Computed values

Calculations on Sr3IrFeO6 [R-3c] with PBE+U yield a maximum site-projected spin moment of 4.180 Bohr magnetons. Measurements on unstrained CsVBr3 (CsNiCl3 type, P63/mmc) find an ordered moment of 1.8 μB (for V, extrapolated to 0 K, neutron diffraction). With GGA-PBEsol, we obtain for CsVBr3 [P6_3/mmc] ((10-10)-plane biaxial strain: +4.5%, cell clamped out of plane) (remark: not the ground state) a maximum site-projected spin moment of 2.499 Bohr magnetons, a strain energy per atom of 13.63 meV/atom and an average in-plane stress (tensile positive) of 1.395 GPa. With PBE+U, we obtain for Pb2ZnV2O8 [Cmce] a maximum site-projected spin moment of 0.000 Bohr magnetons. With r²SCAN, we obtain for VCuBr2F [P2/m] (pressure: 2.5 GPa) a maximum site-projected spin moment of 2.647 Bohr magnetons. Calculations on TiMnS4 [P21/c] with HSE yield a maximum site-projected spin moment of 3.605 Bohr magnetons. Calculations on Mg2Ir5CoB2 [P4/mbm] with GGA-PBE yield a maximum site-projected spin moment of 1.920 Bohr magnetons. Calculations on Ag2TlCrF6 [P4/mnc] with PBE+U yield a maximum site-projected spin moment of 2.920 Bohr magnetons. Calculations on LiMnGe2O6 [C222] with r²SCAN yield a maximum site-projected spin moment of 3.640 Bohr magnetons. Calculations on Co2Si [Fm-3m] (FM state) with revPBE yield a maximum site-projected spin moment of 0.268 Bohr magnetons. With r²SCAN, we obtain for Ag2Mn2OF6 [Fd-3m] a maximum site-projected spin moment of 4.260 Bohr magnetons. With PBE+U, we obtain for Ba3MnV2O9 [P6_3/mmc] a maximum site-projected spin moment of 4.550 Bohr magnetons. With PBE+U, we obtain for Gd2GaAl5 [Cmcm] a maximum site-projected spin moment of 6.950 Bohr magnetons. Experimentally, unstrained V2O3 (R-3c) has an ordered moment of 1.2 μB (for V). With LDA, we obtain for corundum V2O3 [R-3c] (+2.4% uniaxial strain along [0001]) a maximum site-projected spin moment of 1.078 Bohr magnetons. Calculations on CdCoO2 [P-4m2] (-0.5% uniaxial strain along [110]) with GGA-PBEsol yield a maximum site-projected spin moment of 2.305 Bohr magnetons, a strain energy per atom of 0.030 meV/atom and a uniaxial stress (tension positive) of -0.110 GPa. With r²SCAN, we obtain for RbNa2Fe2F7 [I4/mmm] a maximum site-projected spin moment of 3.660 Bohr magnetons. Calculations on Li2MoF6 [P42/mnm] (on the lattice of Li2CrF6) with GGA-PBEsol yield a maximum site-projected spin moment of 1.682 Bohr magnetons. Calculations on perovskite RbMnF3 (under biaxial strain of -4.5% in the (001) plane) with BLYP+U yield a maximum site-projected spin moment of 4.609 Bohr magnetons. Experiment gives FeTe (P4/nmm) an ordered moment of 2 μB (for Fe). Calculations on FeTe [P6_3/mmc] with HSE (remark: not the ground state) yield a maximum site-projected spin moment of 3.329 Bohr magnetons. With LDA+U, we obtain for MnCl2 [C2/m] (+3% shear strain between [010] and [100]) a maximum site-projected spin moment of 4.569 Bohr magnetons. With r²SCAN, we obtain for CsCl-type HfCo (remark: not the ground state; doubtful) a maximum site-projected spin moment of 1.418 Bohr magnetons. Calculations on Mn2NbVO7 [Ima2] with r²SCAN yield a maximum site-projected spin moment of 4.550 Bohr magnetons. Calculations on Li2FeO3 [Cmc21] with LDA+U yield a maximum site-projected spin moment of 3.327 Bohr magnetons. Measurements on unstrained AgCrS2 (R3m) find an ordered moment of 2.66 μB (for Cr, 1.5 K, neutron powder diffraction). Calculations on AgCrS2 [R3m] (-2% biaxial strain in the (0001) plane) with HSEsol yield a maximum site-projected spin moment of 2.745 Bohr magnetons. Experiment gives unstrained YCrO3 (Pnma) an ordered moment of 2.96 μB (for Cr, 4.2 K). Calculations on YCrO3 [Pnma] (-1.5% biaxial strain in the (001) plane) with WC (remark: not the ground state) yield a maximum site-projected spin moment of 2.662 Bohr magnetons.